Calculated properties

C₈HfNb₈ (No. 162) | GGA-PBEsol | calculated band gap: 0.00 eV
TaSiSb (P4/nmm) | rev-vdW-DF2 | net magnetic moment μ: 0.00 μ_B/atom
KNb₂S₄ (No. 187) | r²SCAN+rVV10 (remark: only rough, in a semimetal) | second-largest principal plasma energy ħω_p as a fraction of the largest: 1
MgHgCd (Pnma) | r²SCAN, for the best-conducting or the mean polarisation | energy ħω_pl of the lowest plasma resonance (highest-conductivity or mean polarisation): 8.40 eV
Be₈P₈Sc₃ (No. 164) | r2SCAN meta-GGA | decomposition energy (negative if stable): 5 meV/atom | total DOS at the Fermi energy: 0.23 per eV per atom
AlGaHLa (No. 156) | r2SCAN meta-GGA | atomic volume: 18.2 Å3/atom
BiMnNa (No. 129) | HSE06 hybrid DFT | calculated band gap: 1.11 eV
Ag₆NaPd (No. 225) | GGA-PBE | atomic volume: 17.9 Å3/atom
Al₂MgS₄ (No. 166) | r2SCAN meta-GGA | calculated band gap: 2.50 eV [lab value: Al2MgS4 (Pnma): band gap = 4.14 eV (single crystal, 300 K, optical energy gap)]
Br₃Ca₂InS₂ (No. 12) | r2SCAN meta-GGA | hole DOS mass: 2.18 m_e | splitting between the top two valence bands at the VBM: 0.25 eV | closest approach in energy of the top valence band to the next lower band around the VBM: 0.21 eV | in-plane m*e,max/m*e,min: 34.7 | lightest in-plane electron effective mass: 0.21 m_e
YInS2 (R-3m) | HSE06 hybrid DFT | calculated minimum vertical gap between the valence and conduction bands: 2.62 eV
B₃LaN₄ (No. 190) | r²SCAN, of the electrons alone, at long wavelengths | refractive index n: 2.360 | birefringence: 0.002
Cs2MnAuAs (P4/nmm) | r²SCAN+rVV10 | E_form: -0.46 eV/atom
BaBiPbPd (No. 63) | r²SCAN+rVV10 | net magnetic moment μ: 0.00 μ_B/atom
HgInMg (No. 107) | r2SCAN meta-GGA | crystal density: 8.31 g/cm^3 | cohesive energy of the solid: 1.62 eV/atom | total DOS at the Fermi energy: 0.353 per eV per atom
InK₂Sb₂ (No. 63) | r²SCAN+rVV10 | atomic volume: 37.7 Å3/atom
B2 RuAl (Pm-3m) | time-dependent r²SCAN | main EELS peak energy (TDDFT): 23.7 eV
C₄NbScZr₂ (No. 139) | r2SCAN meta-GGA | crystal density: 6.16 g/cm^3 | decomposition energy (negative if stable): 24 meV/atom | cohesive energy of the solid: 7.39 eV/atom | total DOS at the Fermi energy: 0.14 per eV per atom
Hf₁₆Li₄Pd₁₇Sn₁₇ (No. 82), element: Sn | r²SCAN, harmonic | 1D u_rms(Sn) at 298 K (r2SCAN): 0.07 angstrom
CIrY (No. 123) | r²SCAN+rVV10 | E_form: -0.58 eV/atom
LiS₄Ta₂ (No. 164) | r2SCAN meta-GGA | net magnetic moment μ: 0.00 μ_B/atom
F₄N₂SrTh₂ (No. 164) | r2SCAN meta-GGA | electronic dielectric constant: 3.87 | wavenumber of the lowest optical phonon at the Γ point: 74 cm⁻¹ | frequency of the highest optical mode at the Γ point (LO–TO splitting included): 637 cm⁻¹ | total hyperbolic bandwidth: 333 cm⁻¹
GeS (No. 36) | r²SCAN+rVV10 with independent particles and HSE06's gap | ε∞ (IPA): 18.86 | spread in the absorption edge across light polarizations: 0.08 eV | maximum theoretical power conversion efficiency (PCE) of a solar absorber layer 30 nm thick: 20.5 % | α at λ = 589 nm: 40.27 per μm [lab value: GeS (Pnma): electronic permittivity = 14.8 (along c)]
BrH₂ISr₂ (No. 99) | r2SCAN meta-GGA | crystal density: 4.37 g/cm^3 | decomposition energy (negative if stable): 6 meV/atom | cohesive energy of the solid: 3.29 eV/atom
YBiXe2F6 (Fm-3m) | r2SCAN meta-GGA (remark: without LO-TO splitting) | ω_max(Γ): 471 cm⁻¹
Heusler AuCuZn₂ | GGA-PBEsol | atomic volume: 13.9 Å3/atom [lab value: volume = 14.38 Å³/atom (diffraction)]
LiScMg2Sn2 (P-4m2) | r²SCAN+rVV10 | crystal density: 3.69 g/cm^3 | decomposition energy (negative if stable): 51 meV/atom | cohesive energy of the solid: 3.14 eV/atom
AcO₆Ra₂Ta (No. 148) | r2SCAN meta-GGA | atomic volume: 17.4 Å3/atom
CrSi2 (I4/mmm) | GGA-PBEsol | E_form: -0.48 eV/atom [lab value: CrSi2 (C40, P6222): formation enthalpy = -100.4 kJ/mol, or -0.3469 eV/atom (298 K)]
BiLi₂Na (No. 225) | HSE06 hybrid DFT | calculated minimum vertical gap between the valence and conduction bands: 1.06 eV
CMg₂NbSc (No. 156) | GGA-PBEsol | intrinsic resistivity at 300 K: 22.8 uOhm cm
InNbTi₂ (No. 123) | r2SCAN meta-GGA | atomic volume: 18.1 Å3/atom